## FeLiO3 (R-3, No. 148)
PBEsol+SOC results
largest local magnetic moment (spin contribution): 2.095 μ_B
largest absolute orbital contribution to an atom's magnetic moment: 0.002 μ_B

## K2NaCuF6 (Fm-3m)
DFT (r2SCAN) results
largest local magnetic moment (spin contribution): 1.236 μ_B

## CuC4N2H4Cl2 (C2/m, No. 12)
r2SCAN+D4 results
largest local magnetic moment (spin contribution): 0.608 μ_B

## SnMn2ZnO6 (R3, No. 146)
DFT (LDA) results
largest local magnetic moment (spin contribution): 4.082 μ_B

## CrHfSi2C4 (P3m1, No. 156), same cell size and shape as HfTaSi2C4
vdW-DF-cx results
largest local magnetic moment (spin contribution): 1.956 μ_B

## InVAsF6 (P3, No. 143)
TASK results
largest local magnetic moment (spin contribution): 2.787 μ_B

## CoC2N2S2 (C2/m, No. 12), at 1 GPa
DFT (LDA) results
largest local magnetic moment (spin contribution): 0.603 μ_B
experiment: CoC2N2S2 (C2/m) at ambient pressure: ordered moment 3.02 μB (for Co, 1.5 K, neutron powder diffraction)

## La2Mn2O3Te2 (Immm)
WC results
largest local magnetic moment (spin contribution): 3.933 μ_B

## CuMoFr2I6 (Fm-3m, No. 225)
B1WC results
remark: not the ground state
largest local magnetic moment (spin contribution): 2.519 μ_B

## MnZrBa2O6 (Fm-3m, No. 225)
PBEsol+SOC results
remark: not the ground state
largest local magnetic moment (spin contribution): 2.658 μ_B
largest absolute orbital contribution to an atom's magnetic moment: 0.023 μ_B

## Fe2TlNaSe4 (C2, No. 5), same cell size and shape as NaTlFe2S4
hybrid DFT (HSE06) results
largest local magnetic moment (spin contribution): 3.303 μ_B

## NiSnO3 (nickel stannate) (R-3, No. 148), [11-20] axis strained uniaxially by -0.75%
r2SCAN+rVV10 results
largest local magnetic moment (spin contribution): 1.694 μ_B

## GeCu2O4 (Fddd, No. 70), biaxially strained by +2% in the (110) plane, cell otherwise fixed
DFT (LDA) results
largest local magnetic moment (spin contribution): 0.000 μ_B
experiment: GeCu2O4 (I41/amd): ordered moment 0.89 μB (for Cu, roughly, at 2 K, by neutron diffraction, on a powder)

## MnCd2I5Cl (Cm, No. 8), [100] axis strained uniaxially by +1.5%
LDA+U results
largest local magnetic moment (spin contribution): 4.551 μ_B

## Ir2SrO6 (P-31m, No. 162), under +5.4% shear between [11-20] and [1-100]
hybrid DFT (HSE06) results
largest local magnetic moment (spin contribution): 0.001 μ_B

## PtMnCl6 (R-3, No. 148)
r2SCAN+rVV10 results
largest local magnetic moment (spin contribution): 4.534 μ_B

## VSeBr (P2_1/m, No. 11), at 4 GPa
MN15-L results
largest local magnetic moment (spin contribution): 2.155 μ_B

## CsOsF6 (cesium hexafluoroosmate(V)) (R-3, No. 148), [1-100] axis strained uniaxially by -3%
DFT (LDA) results
largest local magnetic moment (spin contribution): 1.907 μ_B
energy relative to the unstrained structure: 2.719 meV atom⁻¹
uniaxial tensile stress (negative in compression): -2.046 GPa

## RuOsCaO6 (P312, No. 149), same cell size and shape as SrOsRuO6
DFT (PBEsol) results
remark: doubtful
largest local magnetic moment (spin contribution): 0.869 μ_B

## ZnMnSr2O2Se2 (Cm, No. 8)
LDA+U results
largest local magnetic moment (spin contribution): 4.389 μ_B

## RuLaSrBaO6 (R3, No. 146)
rev-vdW-DF2 results
remark: not the ground state
largest local magnetic moment (spin contribution): 1.949 μ_B

## AuFeF6 (R-3, No. 148), (10-10)-plane biaxial strain: -0.8%
r2SCAN+rVV10 results
largest local magnetic moment (spin contribution): 4.005 μ_B
energy relative to the unstrained structure: 0.362 meV atom⁻¹
mean in-plane stress (negative in compression): -0.566 GPa

## CuAcSeO6 (P312, No. 149)
AM05+U results
largest local magnetic moment (spin contribution): 0.882 μ_B

## zinc-blende manganese telluride, same cell size and shape as MgTe
DFT (r2SCAN) results
largest local magnetic moment (spin contribution): 4.672 μ_B
experiment: unstrained MnTe (P63/mmc): ordered moment 4.62 μB (single crystal, for Mn, 2 K, single-crystal neutron diffraction)